Computed values

monoclinic InAl₃SbAs₃ in Cm by MACE-MPA-0 (machine-learned potential) (remark: without LO-TO splitting) -> highest Γ-point phonon frequency 327 1/cm
trigonal BiNb₂AsS₄ in P3̄m1 by PET-OMat-S (machine-learned potential) (remark: without LO-TO splitting) -> highest Γ-point phonon frequency 414 1/cm
tetragonal ZrTiCo₂As₂ in P4̄m2 by r²SCAN (remark: without LO-TO splitting) -> highest Γ-point phonon frequency 296 1/cm
tetragonal InGa₂As₃ in I4̄m2, -1.6% biaxial strain in the (001) plane by GGA-PBEsol (remark: without LO-TO splitting) -> highest Γ-point phonon frequency 257 1/cm
trigonal Te in P3₁21, +1% uniaxial strain along [1-100] by SevenNet-l3i5+D3(BJ) (machine-learned potential) (remark: without LO-TO splitting) -> highest Γ-point phonon frequency 104 1/cm [experimental value: unstrained Te (hexagonal (trigonal) tellurium, P3121): highest zone-centre phonon = 141.1 cm⁻¹ (Raman)]
monoclinic Ti₄V₃N₇ in C2/m by PET-OMAD-S (machine-learned potential) (remark: without LO-TO splitting) -> highest Γ-point phonon frequency 634 1/cm
Al2PAs in R3m, -1.2% biaxial strain in the (0001) plane by GGA-PBE (remark: without LO-TO splitting) -> highest Γ-point phonon frequency 417 1/cm
CsCl-type YCu by GGA-PBEsol (remark: without LO-TO splitting) -> highest Γ-point phonon frequency 164 1/cm
tetragonal FeAuGa₂ in P4/mmm by GGA-PBE (remark: without LO-TO splitting) -> highest Γ-point phonon frequency 226 1/cm
trigonal CdMg₇S₆Te₂ in P3m1 by PET-OMat-S (machine-learned potential) (remark: without LO-TO splitting) -> highest Γ-point phonon frequency 381 1/cm
monoclinic IrPdNi₂Si₂Ge₂ in Pm by PET-OMat-S (machine-learned potential) (remark: without LO-TO splitting) -> highest Γ-point phonon frequency 366 1/cm
cubic CaIr₂ in Fd3̄m, on the lattice of SrIr2 by PET-OMAD-S (machine-learned potential) (remark: without LO-TO splitting) -> highest Γ-point phonon frequency 211 1/cm
cubic CuBaH₃ in Pm3̄m by GGA-PBEsol (remark: without LO-TO splitting) -> highest Γ-point phonon frequency 888 1/cm
zinc-blende GaSb by revPBE+D3(BJ) (remark: without LO-TO splitting) -> highest Γ-point phonon frequency 230 1/cm [experimental value: highest zone-centre phonon = 225.6 cm⁻¹ (zinc blende, Raman scattering)]
MoSeTe, sheet, +2% biaxial strain in its plane by GGA-PBEsol (remark: without LO-TO splitting) -> highest Γ-point phonon frequency 321 1/cm
BaTiO2S in Pm by SevenNet-0 (machine-learned potential) (remark: without LO-TO splitting) -> highest Γ-point phonon frequency 750 1/cm
Cs2O in R-3m, +1.5% uniaxial strain along [1-100] by GGA-PBE (remark: without LO-TO splitting) -> highest Γ-point phonon frequency 269 1/cm
WReO6 in Pmma by LDA (remark: without LO-TO splitting) -> highest Γ-point phonon frequency 1028 1/cm
trigonal Ge₂Si₉C in P3m1 by GFN1-xTB (tight binding) (remark: without LO-TO splitting) -> highest Γ-point phonon frequency 664 1/cm
rhombohedral GeSi₃ in R3m, +2% biaxial strain in the (0001) plane, other dimensions held by GFN1-xTB (tight binding) (remark: without LO-TO splitting) -> highest Γ-point phonon frequency 402 1/cm [experimental value: Si0.75Ge0.25 (diamond-type random alloy, Fd-3m): highest zone-centre phonon = 502 cm⁻¹ (film, 300 K, Raman scattering)]
triclinic Hf₂ZrGe₃N₈ in P1 by MACE-MPA-0 (machine-learned potential) (remark: without LO-TO splitting) -> highest Γ-point phonon frequency 706 1/cm
monoclinic Zn₄SeTe₃ in Pm by Stillinger-Weber (force field) (remark: without LO-TO splitting) -> highest Γ-point phonon frequency 306 1/cm
cubic PdSi in F4̄3m, at 12 GPa by r²SCAN (remark: without LO-TO splitting) -> highest Γ-point phonon frequency 391 1/cm
trigonal ScYN₂ in P3m1 by PET-MAD-S 1.6 (machine-learned potential) (remark: without LO-TO splitting) -> highest Γ-point phonon frequency 543 1/cm
cubic LiSb₂ in Pa3̄ by GGA-PBE (remark: without LO-TO splitting) -> highest Γ-point phonon frequency 392 1/cm
cubic Ti₃AuC in Pm3̄m by GGA-PBE (remark: without LO-TO splitting) -> highest Γ-point phonon frequency 678 1/cm
GaAlN2 in P3m1 by GGA-PBE (remark: without LO-TO splitting) -> highest Γ-point phonon frequency 698 1/cm
tetragonal Li₂SrGeS₄ in I4̄2m, -0.8% biaxial strain in the (001) plane by LDA (remark: without LO-TO splitting) -> highest Γ-point phonon frequency 416 1/cm
tetragonal AlTaO₄ in I4̄m2, on the lattice of ScTaO4 by MACE-MPA-0 (machine-learned potential) (remark: without LO-TO splitting) -> highest Γ-point phonon frequency 582 1/cm
zinc-blende CdSe, +1.5% biaxial strain in the (111) plane, other dimensions held by PET-OMat-S (machine-learned potential) (remark: without LO-TO splitting) -> highest Γ-point phonon frequency 148 1/cm [experimental value: unstrained CdSe (zincblende, F-43m): zone-centre TO phonon = 169 cm⁻¹ (300 K)]
trigonal MoZr₂N₃ in P3̄m1 by SevenNet-l3i5 (machine-learned potential) (remark: without LO-TO splitting) -> highest Γ-point phonon frequency 449 1/cm
orthorhombic SnSi₂Ge₃ in Imm2, +2.4% biaxial strain in the (001) plane, other dimensions held by MACE-MPA-0 (machine-learned potential) (remark: without LO-TO splitting) -> highest Γ-point phonon frequency 272 1/cm